First-principles data

Formula; Space group; System; Theory; Result; observed
orthorhombic IrSi; -; -; HSE06 hybrid DFT; V/N 13.9 Å^3/atom; volume = 13.99 Å³/atom (diffraction)
NbRuO4; Pmn21; superlattice with 2/2 periodicity; SCAN+rVV10; theoretical energy band gap 0.00 eV; -